ZrSe2 in R-3m, sheet, 2 layers / r²SCAN+D3(BJ) / E_vac − E_CBM: 5.23 eV [experiment: ZrSe2 (P-3m1): electron affinity 5.02 eV ((001) face, photoemission threshold minus known band gap)]
CaMgS2 (001) in Cmcm, film thickness 10.9 Å / PBEsol+D3(BJ) / E_vac − E_CBM: 2.12 eV
MgLa2O4 in Cmce, (110) surface, 10.0 Å film / LAK / E_vac − E_CBM: 1.52 eV
calcium dichloride, (101)-oriented slab, thickness ~14 Å, I replacing the outermost Cl atoms / TM / E_vac − E_CBM: 2.51 eV
C2N2H5Cl in Cmc2_1, freestanding sheet, 3 layers thick / vdW-DF-cx (remark: doubtful) / E_vac − E_CBM: 4.07 eV
lanthanum sulfofluoride (11-20) in P-6m2, film thickness 12.3 Å / HSE / E_vac − E_CBM: 2.93 eV
NbO2I, Br_I in a sheet, 25% Br substitution / HSE (remark: doubtful) / E_vac − E_CBM: 4.64 eV
strontium zincate (100) in Pnma, film thickness 11.6 Å / HSE (remark: doubtful: the cells may differ in a second way, such as a distortion that only some of them made, so their differences needn't come from the stated change) / E_vac − E_CBM: 3.41 eV